Computed values

Calculations on V3S4Se2 in P-3m1 (uniaxial strain ε = +0.5% along [11-20]) with LDA (remark: doubtful) yield a magnetization M of 0.0 μ_B/atom. Calculations on PbSrCrBiSe6 in F-43m with WC yield a magnetization M of 0.3 μ_B/atom. Calculations on TiVO4 in I-4m2 with HSE06 yield a magnetization M of 0.2 μ_B/atom. Calculations on V3Sb2Se3 in P-62m (uniaxial strain ε = -1.2% along [0001]) with LDA yield a magnetization M of 0.5 μ_B/atom. With PBE, we obtain for NiVAs2 in Pmn21 a magnetization M of 0.2 μ_B/atom. With vdW-DF, we obtain for B2 CoHf in Pm-3m (remark: not the ground state; doubtful: the cell isn't fully relaxed) a magnetization M of 0.4 μ_B/atom. Calculations on CoAu2Cu in C2/m with WC yield a magnetization M of 0.4 μ_B/atom. Calculations on MnFe2NiB2 in Cmm2 with PBEsol yield a magnetization M of 0.7 μ_B/atom. Measurements on CrNiAs (P-62m) find a saturation moment per atom of 0.3713 μB (powder, 4.2 K, SQUID magnetometry). Calculations on CrNiAs in P-62m with AM05 yield a magnetization M of 1.0 μ_B/atom. Calculations on CuZn4O5 in I-4m2 with r2SCAN yield a magnetization M of 0.1 μ_B/atom. Calculations on PbRuO3 in Pm-3m with LDA (VWN) yield a magnetization M of 0.2 μ_B/atom. Calculations on Sr2MnCoO6 in P4/mmm (-3% axial strain along [110] at fixed cross-section) with PBEsol yield a magnetization M of 0.5 μ_B/atom.